Calculated properties

| formula | symmetry | case | method | computed minimum direct energy gap [eV] | experiment |
|---|---|---|---|---|---|
| PdSeO3 | P21/m | sheet, 2 layers | HSE06@PBE | 2.812 | - |
| lead tin oxide (PbSn2O3) | P21/m | - | PBE+D3(BJ) | 1.581 | - |
| HZO (HfZrO4) | P21/m | - | HSE06@PBE | 6.383 | - |
| rutile GeO2 | P42/mnm | (101) surface, 9.7 Å film | HSE06@PBE | 3.414 | bulk GeO2 (rutile, P42/mnm): band gap 4.68 eV (10 K, optical absorption) |
| BeZnO2 | P3m1 | (11-20) surface, 8.9 Å film | PW91 | 2.556 | - |
| beta-germanium nitride | P63/m | - | HSE06@PBE | 3.272 | - |
| cadmium zinc selenide (CdZnSe2) | P3m1 | (11-20) surface, 6.2 Å film | PBEsol | 1.930 | bulk CdZnSe2 (alloy, F-43m): band gap 2.1 eV (experimental value quoted from Adachi's 2009 compilation) |
| BiSnSbTe4 | R3m | - | r2SCAN | 0.436 | - |
| tungsten difluoride dioxide (WO2F2) | Cmcm | 2D slab, 3 layers | LDA | 3.523 | - |
| Cd3SSeTe | Cm | - | AM05 | 0.586 | - |
| lithium bismuth chloride (LiBiCl4) | C2/m | 2D slab, 1 layer | LDA (VWN) | 3.025 | - |
| α-quartz-type carbon dioxide(0001) surface | - | 7.7 Å film | HSE06@PBE | 7.753 | - |